Simulation summary

When AgCaAs in P6₃mc, No. 186 is calculated with HSE06, the calculated band gap is 0.76 eV.
When L12 GaFe₃ in Pm3̄m, No. 221 (-2.25% uniaxial strain along [111], other dimensions held) is calculated with PBEsol+DMFT, the calculated band gap is 0.00 eV.
When SnCd₄Te₅ in Imm2, No. 44 is calculated with HSE06, the calculated band gap is 1.61 eV.
When Zr₄N₂O₅ in I4cm, No. 108 (-2% biaxial strain in the (110) plane) is calculated with HSE06, the calculated band gap is 3.56 eV.
When PbTh in R3̄m, No. 166 is calculated with r²SCAN+SOC, the calculated band gap is 0.00 eV.
When NiCo₄Pt₃ in Pm, No. 6 is calculated with PBEsol, the calculated band gap is 0.00 eV.
When cubic perovskite MgCsF₃ (started as I4/mcm) is calculated with r²SCAN, the calculated band gap is 7.99 eV.
We ran HLE17 on Bi₂O₂Se in I4/mmm, No. 139 (-1.6% uniaxial strain along [100]) and found that its calculated band gap is 0.84 eV.
When Sn₂Pd₂AgNi in P3m1, No. 156 is calculated with PBEsol+SOC, the calculated band gap is 0.00 eV.
We ran HSE06 on MgCdSTe in I4̄m2, No. 119 (at 4 GPa) and found that its calculated band gap is 0.00 eV.
When AgRbC₂N₂ in R3̄m, No. 166 is calculated with LDA, the calculated band gap is 3.15 eV.
When Zn₂HgSnS₄ in I4̄2m, No. 121 (-2% biaxial strain in the (001) plane) is calculated with PBEsol, the calculated band gap is 1.04 eV.
When Al₅Co₄Mo in P4/mmm, No. 123 (-1.2% biaxial strain in the (001) plane) is calculated with HSE03, the calculated band gap is 0.00 eV.
When Pt₇Mn in Cmmm, No. 65 (+1.5% biaxial strain in the (001) plane) is calculated with vdW-DF2, the calculated band gap is 0.00 eV.
We ran HSE06+D3(BJ) on AlSiTe₃ in C2/m, No. 12 and found that its calculated band gap is 1.70 eV.
Measurements on SnO2 (P42/mnm) find a band gap of 3.7 eV (rutile, 0 K). When rutile SnO2 in P42/mnm is calculated with r²SCAN (remark: doubtful: two programs disagree under PBEsol), the calculated band gap is 1.73 eV.
Experimentally, Zn2GeO4 (R-3) has a band gap of 4.4 eV (powder, diffuse reflectance). We ran r²SCANh on Zn₂GeO₄ in I4̄2d, No. 122 and found that its calculated band gap is 3.46 eV.
When ZnMg₂S₂Te in P3m1, No. 156 (on the lattice of Mg2SnS2Te) is calculated with HSE06, the calculated band gap is 0.45 eV.
We ran HSE06 on ZnPdLa in Pnma, No. 62 (+2% uniaxial strain along [001], other dimensions held) and found that its calculated band gap is 0.00 eV.
In the lab, unstrained Co2Nb (MgCu2 type, Fd-3m) shows a band gap of 0 eV (a metal, no gap). We ran PBEsol+DMFT on Co₂Nb in P6₃/mmc, No. 194 (-4.5% biaxial strain in the (10-10) plane) and found that its calculated band gap is 0.00 eV.
We ran r²SCAN0 on CaBa₂S₃ in P3̄m1, No. 164 and found that its calculated band gap is 3.96 eV.
When SnGaMn in I4/mmm, No. 139 (spins alternating (001) planes) is calculated with PBEsol, the calculated band gap is 0.00 eV.
When Fe₃CoN₄ in Pc, No. 7 is calculated with r²SCAN, the calculated band gap is 0.00 eV.
We ran HSE06+D3 on PtZr₃S₂Se₆ in P2/m, No. 10 and found that its calculated band gap is 0.75 eV.